{"compound": "antiperovskite Ba3SnO", "space_group": "Pm-3m", "system": "+1.5% biaxial strain in the (001) plane", "method": "r2SCANh+SOC", "volume per atom [A^3/atom]": 33.3, "observed": "unstrained Ba3SnO (Pm-3m): volume 32.34 Å³/atom (diffraction)"}
{"compound": "Ge2Pt3SiTi3", "space_group": "Imm2", "method": "SevenNet-l3i5 (machine-learned potential)", "volume per atom [A^3/atom]": 17.6}
{"compound": "In3Mg2Si4Sr2Zn", "space_group": "Cm", "method": "r²SCAN", "volume per atom [A^3/atom]": 22.8}
{"compound": "Co3Ga", "space_group": "Cmcm", "system": "ferromagnetic order", "method": "r²SCAN", "remark": "doubtful", "volume per atom [A^3/atom]": 11.6}
{"compound": "LiZnSeH", "space_group": "R-3m", "method": "GGA-PBEsol", "volume per atom [A^3/atom]": 15.6}
{"compound": "C3Nb4P", "space_group": "R-3m", "method": "r²SCAN", "volume per atom [A^3/atom]": 12.5}
{"compound": "InGaAl4Sb4P2", "space_group": "Cm", "method": "GGA-PBEsol", "volume per atom [A^3/atom]": 26.8}
{"compound": "Cu2Ni2TeO6", "space_group": "C2/m", "method": "HSE", "volume per atom [A^3/atom]": 11.3}